IrPtNiAl3 (P4mm) by r²SCAN -> theoretical density 11.04 g/cm3, average nearest-neighbor distance ⟨dNN⟩ 2.552 Å, lattice parameter a 2.943 Å, unit-cell parameter c 9.147 Å, mean distance between the iridium site and the 8 closest atoms 2.593 Å
BeCu2Cl4 (I-42m) by GGA-PBEsol -> electron effective mass m* 0.35 m₀
CuPN2 (I-42d), -2.4% biaxial strain in the (110) plane, other dimensions held by PET-OMat-S+D3(BJ) (machine-learned potential) -> energy relative to the unstrained structure 18.65 meV per atom, direction-averaged in-plane stress σip (positive for tension) -13.80 GPa
vacancy-ordered double perovskite caesium hexachloroplumbate(IV) (Fm3̄m, no. 225) by HSE06 -> calculated minimum direct band gap 2.565 eV
IrRh₅W₂ (Amm2, no. 38) by r²SCAN -> theoretical density 15.81 g/cm3, average nearest-neighbor distance ⟨dNN⟩ 2.683 Å, lattice parameter a 4.352 Å, cell length b 5.466 Å, unit-cell parameter c 9.489 Å, average distance between Ir and its 12 nearest neighbours 2.713 Å
cubic SrF2 (Fm-3m), started as fluorite by r²SCAN -> aggregate compressional wave velocity VP 5.346 km s⁻¹, speed of sound (shear waves, polycrystal) 2.871 km s⁻¹, θD^el 377.0 K [experimental value: longitudinal speed of sound 5.21 km/s (fluorite, polycrystal), transverse speed of sound 2.845 km/s (300 K, Hill average of single-crystal elastic constants), Debye temperature 380 K (from elastic constants, ultrasonic elastic constants at low temperature)]
CdO₂S₂Sr₂Zn (Cm, no. 8) by SevenNet-0 (machine-learned potential) -> min. optical phonon freq. at Γ (imag. as negative) 57.74 cm⁻¹
HgPb₂SSe₂ (P3m1, no. 156) by GGA-PBEsol (remark: without LO-TO splitting) -> highest-frequency Γ mode without LO–TO splitting 247 cm⁻¹
HfMgPd₂ (Fm3̄m, no. 225) by PET-OMAD-S (machine-learned potential) -> G_VRH 43.12 GPa, Young's modulus (Voigt–Reuss–Hill average) 116.7 GPa, C11 171.3 GPa, C12 112.2 GPa, C44 55.55 GPa, Poisson's ratio (Voigt–Reuss–Hill average) 0.353
Ti₂N (dititanium nitride) (P3̄m1, no. 164), strained +1.2% in shear between [112̄0] and [11̄00] by HSE06 (remark: without LO-TO splitting) -> highest-frequency Γ mode without LO–TO splitting 595 cm⁻¹
TiIrRhPt (Pmmm), -3% uniaxial strain along [100] by r²SCAN -> lattice parameter a 3.695 Å, cell length b 3.905 Å, unit-cell parameter c 3.940 Å, theoretical density 15.72 g/cm3, average nearest-neighbor distance ⟨dNN⟩ 2.688 Å, smallest first-neighbour distance of platinum 2.688 Å
Au₂Cs₂HfSSe₃ (P1, no. 1) by r²SCAN -> electron effective mass m* 0.29 m₀
N (P-1), at 2 GPa by r²SCAN+D3(BJ) -> min. optical phonon freq. at Γ (imag. as negative) 91.37 cm⁻¹
AsPdTi (P6̄2m, no. 189) by MS-PBEl -> formation enthalpy -0.82 eV/atom
BaCuSn₃ (I4mm, no. 107), (100) in-plane biaxial strain of -1% by BEEF-vdW -> DOS within ~0.2 eV of EF 0.307 states/eV per atom, energy relative to the unstrained structure 1.047 meV per atom, direction-averaged in-plane stress σip (positive for tension) -0.500 GPa
Cu₃Ta (P4/mmm, no. 123) by GGA-PBEsol -> DOS within ~0.2 eV of EF 0.639 states/eV per atom, Fermi-surface average of vF 4.842 10⁵ m/s
SrSnPbTe3 (Imm2) by GGA-PBEsol (remark: doubtful) -> reciprocal of the direction-averaged inverse hole effective mass 0.183 m₀
CdMg₂N₂ (I4/mmm, no. 139) by revTPSS -> DOS within ~0.2 eV of EF 0.218 states/eV per atom
RbVOBr4 (C2) by B1WC -> calculated E_gap 1.85 eV
O₄PbZr (I4̄m2, no. 119) by AK13 -> one-third of the trace of the high-frequency dielectric tensor 4.857, directionally averaged long-wavelength refractive index 2.204
Hf₂PdRu (Fm3̄m, no. 225) by TM -> DOS within ~0.2 eV of EF 0.726 states/eV per atom, Fermi-surface average of vF 4.930 10⁵ m/s
CN (Pnnm, no. 58) by PBEsol+D3 (remark: without LO-TO splitting) -> highest-frequency Γ mode without LO–TO splitting 1338 cm⁻¹ [experimental value: CN (Pbca): highest zone-centre phonon 2340 cm⁻¹ (20 K, Raman spectroscopy)]
AsBi₂SbY₄ (P2/m, no. 10) by LDA -> DOS within ~0.2 eV of EF 0.151 states/eV per atom
AlInP2 (Pmn21) by HSE06 -> calculated minimum direct band gap 2.295 eV [experimental value: In0.5Al0.5P (zincblende random alloy, F-43m): smallest direct gap 2.6 eV (film, low-temperature optical absorption)]
RbLiSO₄ (lithium rubidium sulphate) (F4̄3m, no. 216) by SevenNet-0 (machine-learned potential) -> incompressibility 39 GPa
Au5InSb (P4/mmm) by PET-OMat-S (machine-learned potential) -> C44 9.13 GPa, Poisson's ratio (Voigt–Reuss–Hill average) 0.460, aggregate compressional wave velocity VP 2.657 km s⁻¹, speed of sound (shear waves, polycrystal) 0.722 km s⁻¹, θD^el 88.96 K
Ba2BiSbO2Te3 (Cm) by r²SCAN-L (remark: doubtful) -> reciprocal of the direction-averaged inverse hole effective mass 0.321 m₀
monoclinic yttrium sesquioxide by GGA-PBEsol (remark: without LO-TO splitting) -> highest-frequency Γ mode without LO–TO splitting 604 cm⁻¹ [experimental value: Y2O3 (Ia-3): highest zone-centre phonon 592 cm⁻¹ (powder, Raman)]
AgCu₃Pt₂ (P4/mmm, no. 123) by GGA-PBEsol -> C33 205.3 GPa, C44 100.5 GPa, ħω_p (directional average) 6.649 eV, ωp (basal plane) 6.821 eV, intraband plasma energy for polarisation parallel to the c axis 6.290 eV, product of resistivity and electron mean free path, averaged over directions 8.585 10⁻¹⁶ Ω m²
Cu₂F₆Ti (P3̄1m, no. 162) by TASK (remark: doubtful) -> electron effective mass m* 5.16 m₀
Ag₂CuPS₄ (I4̄, no. 82) by HSE12 -> calculated E_gap 2.82 eV
Al₂AuYZn (I4mm, no. 107) by MACE-MPA-0 (machine-learned potential) -> min. optical phonon freq. at Γ (imag. as negative) 70.85 cm⁻¹